layered hexagonal GaN co-doped with 12.5 cat% Zn and 4.17 cat% Mo, held flat, stress-free, Ga<sub>40</sub>Zn<sub>6</sub>Mo<sub>2</sub>N<sub>48</sub> SQS supercell, one configuration by LDA (remark: not checked against measurements) -> lattice constant a 3.289 Å, lattice parameter c 4.701 Å
(Dy, Ta) co-doped rutile TiO<sub>2</sub> with 1 Dy and 1 Ta on Ti sites in 8 formula units, lowest-energy configuration found, relaxed to zero stress, space group Cm, parent rutile axes with a ≤ b by LDA (remark: not checked against measurements; its symmetry isn't settled) -> a 4.652 Å, unit cell parameter b 4.652 Å, c 3.004 Å, volume per f.u. 32.50 Å³, maximum deviation from 90° of the angles between lattice vectors 1.6 degrees
rutile TiO<sub>2</sub> with 1 Ti replaced by Si in a supercell of 8 formula units, coherent (001) film in the C2 phase at +2% biaxial strain, ideal rutile axes chosen so that a ≤ b by LDA (remark: not checked against measurements) -> a 4.596 Å, unit cell parameter b 4.596 Å, c 2.862 Å, volume per f.u. 30.23 Å³, maximum deviation from 90° of the angles between lattice vectors 0.1 degrees
Al<sub>0.75</sub>Sc<sub>0.25</sub>N:B (8.33 cat%), layered hexagonal structure with the layers fixed flat, stress-free, Al<sub>32</sub>Sc<sub>12</sub>B<sub>4</sub>N<sub>48</sub> SQS supercell, one configuration by PBEsol (remark: not checked against measurements) -> lattice constant a 3.356 Å, lattice parameter c 4.323 Å
zinc blende GaN in which O replaces 6.25% of the anions and 2.08% of the cation sites are vacant for charge compensation, σ = 0, Ga<sub>47</sub>N<sub>45</sub>O<sub>3</sub> supercell by PBEsol (remark: not checked against measurements) -> lattice constant a 4.496 Å
Heusler Pd<sub>2</sub>ZrAl (Fm-3m, #225) by r2SCAN (remark: the lattice has imaginary phonons at 295 K in one or more functionals) -> a 6.4233 Å [measured: a = 6.406 Å (polycrystal, powder XRD)]
Yb-doped polar orthorhombic HfO<sub>2</sub> (Pca2₁) with Yb on 18.8% of cation sites and charge-compensating vacancies on 4.69% of O sites, stress-free, Hf<sub>26</sub>Yb<sub>6</sub>O<sub>61</sub> SQS supercell, one configuration by r2SCAN+rVV10 (remark: not checked against measurements; the polar phase is strongly distorted; a more distorted form of the stress-free polar phase is lower) -> lattice constant a 5.197 Å, b-axis lattice parameter 5.073 Å, lattice parameter c 5.120 Å
calcium-substituted bulk Al<sub>0.67</sub>Sc<sub>0.33</sub>N in the graphite-like hexagonal phase (sheets held planar, 6.25% of cations substituted, compensated by removing 2.08% of the nitrogen), stress-free, Al<sub>29</sub>Sc<sub>16</sub>Ca<sub>3</sub>N<sub>47</sub> SQS supercell, one configuration by r2SCAN+rVV10 (remark: not checked against measurements) -> lattice constant a 3.488 Å, lattice parameter c 4.305 Å